Simulation summary

At the HSE06@PBE level, a neutral Ca monovacancy in cotunnite-type CaH$_2$ (space group Pnma, orthorhombic) (24-atom cell) shows a calculated widest gap near the Fermi level of 3.518 eV and a calculated gap between filled and empty levels of 3.518 eV. According to GGA-PBE, Mg$_5$Zn$_2$O$_7$ (space group C2/m, monoclinic) has a formation energy of -2.3 eV per atom. At the GGA-PBEsol level, the (010) surface of TaNbC2 (space group R-3m) (4.7 Å film) shows a mean distance to the nearest neighbour of 2.161 Å, a distance between the film's outermost nuclei of 3.156 Å and a shortest distance between two atoms of 2.108 Å. At the DFT-LDA level, ScHfSi (space group P6$_3$/mmc, hexagonal) shows a density of states within about 0.4 eV of the Fermi level of 0.883 states/eV per atom. At the r²SCAN level, a Cl-for-S substitution (next to 1 Ge and 2 Sn) in SnGeS$_3$Se (space group C2/m, monoclinic) (1 in 12) shows a lattice constant a of 12.63 Å, a lattice constant b of 7.110 Å, a lattice constant c of 7.397 Å, a mean distance from the doped site to its 3 nearest neighbours of 2.791 Å and a change in volume per atom of 0.916 %. According to HSE06@PBE, a HfZrO$_4$(100) slab (space group Pmmn, orthorhombic) (3.6 Å film) has an electron affinity of 1.8 eV. At the DFT-LDA level, GaP shows a bulk modulus of 90 GPa. In experiments on GaP (F-43m), the bulk modulus is 88.7 GPa. At the GGA-PBEsol level, orthorhombic BaTiO$_3$ shows a lattice constant a of 3.956 Å, a lattice constant b of 5.674 Å and a lattice constant c of 5.696 Å. As measured, BaTiO3 (Amm2) has a = 3.99, b = 5.669, c = 5.682 Å (diffraction, on the paper's own axes). According to PET-MAD-S 1.6 (machine-learned potential), Rb$_2$CdI$_3$Cl (space group Immm, orthorhombic) has a volume of 41 Å³ per atom. According to GGA-PBEsol, Ni$_3$Sn$_2$Sb$_2$ (space group C2/m, monoclinic) has a volume of 18 Å³ per atom. At the PET-OMAD-S (machine-learned potential) level, a neutral V-on-Ta antisite in TaVN (space group P4/nmm) (24-atom cell, from the pure elements) shows a formation energy of 0.4 eV. According to r2SCAN+rVV10, NiPS3 (space group C2/m) (remark: not the ground state) has a largest spin moment on one atom of 1.364 μB. In the lab, it shows an ordered moment of 1.05 μB (monoclinic layered honeycomb, for Ni, quoted from earlier experiment). At the PBE+D3 level, an InN(110) slab (space group F$\bar{4}$3m, cubic) (10.6 Å film) shows a surface energy of 1.5 J/m². At the GGA-PBEsol level, TiWCu$_2$ (space group P4mm, tetragonal) (remark: doubtful: it includes the strain energy of another functional's geometry) shows an energy of mixing from TiCu and WCu in the P4/nmm structure of 57.69 meV/atom. According to GGA-PBE, Ta$_3$Mo$_2$CrN$_6$ (space group P3m1, trigonal) has a density of states within about 0.4 eV of the Fermi level of 0.437 states/eV per atom. According to GGA-PBE, Nb$_4$C$_3$N (space group P$\bar{6}$m2, hexagonal) has a formation energy of -0.5 eV per atom. According to PET-OMat-S+D3(BJ) (machine-learned potential), a rutile SnO$_2$(100) slab (space group P4$_2$/mnm, tetragonal) (12.0 Å film) has a surface energy of 1.4 J/m². According to GGA-PBE, the (110) surface of MnFePtCo (space group P4mm) (4.1 Å film) has a calculated band gap of 0.0 eV. According to rev-vdW-DF2, a neutral W-on-Se antisite defect in WSSe (space group P$\bar{6}$m2, hexagonal) (24-atom cell) (remark: doubtful: the moment doesn't fit the electron count, so bands are partly filled on this k-mesh) has a net spin moment of the cell of 1.604 μB and a largest spin moment on one atom of 0.890 μB. At the GGA-PBE level, a N-for-O substitution (2-fold site) in BaSr$_2$MgGe$_2$O$_8$ (space group P$\bar{3}$m1, trigonal) (1 in 16) shows a net spin moment of the cell of 1 μB and a largest spin moment on one atom of 0.549 μB. According to HSE06@PBE, a Na$_2$MgCl$_4$(100) slab (space group Pbam, orthorhombic) (10.3 Å film) has an electron affinity of 2.6 eV. According to optB88-vdW, a 2D sheet of Janus PtSSe (4 layers) has a cleavage energy of 0.6 J/m². At the DFT-LDA level, a 2D sheet of Cd$_2$AsI (space group P3m1, trigonal) (2 layers) shows a cleavage energy of 0.2 J/m². According to GGA-PBE, a Heusler LiNi$_2$Sn(110) slab (10.6 Å film) has a work function of 4.1 eV. According to DFT-LDA, a SnGe$_2$SeTe$_2$(11$\bar{2}$0) slab (space group P3m1, trigonal) (8.4 Å film) has an electron affinity of 4.3 eV. At the r²SCAN level, the (11-20) surface of InBP2 (space group P3m1) (3.6 Å film) shows an electron affinity of 4.3 eV. At the GGA-PBEsol level, TaSbO$_5$ (space group Pm, monoclinic) shows a lattice constant a of 3.866 Å, a lattice constant b of 3.835 Å and a lattice constant c of 6.756 Å. According to GGA-PBEsol, Sn substituting for Bi in a sheet of MnBi2Te4 (12.5% Sn) has a net spin moment of the cell of 19 μB and a largest spin moment on one atom of 4.013 μB. At the r²SCAN level, Ga substituting for Sn in Si4Ge3Sn (space group P1) (1 in 4) shows a substitution energy of -0.2 eV. At the GGA-PBEsol level, a neutral Ge monovacancy in GeSi$_3$O$_8$ (space group P2/m, monoclinic) (48-atom cell) (remark: doubtful: the moment doesn't fit the electron count, so bands are partly filled on this k-mesh) shows a net spin moment of the cell of 2.974 μB and a largest spin moment on one atom of 0.299 μB. According to GGA-PBEsol, a zincblende SiC(110) slab (7.7 Å film, hydrogen-capped) has an ionization potential of 5.1 eV. At the GGA-PBEsol level, MgCdZnHgTe$_4$ (space group Aem2, orthorhombic) shows an energy of mixing from MgCdHg2Te4 and MgCdZn2Te4 in the Pmm2 structure of -1.971 meV/atom.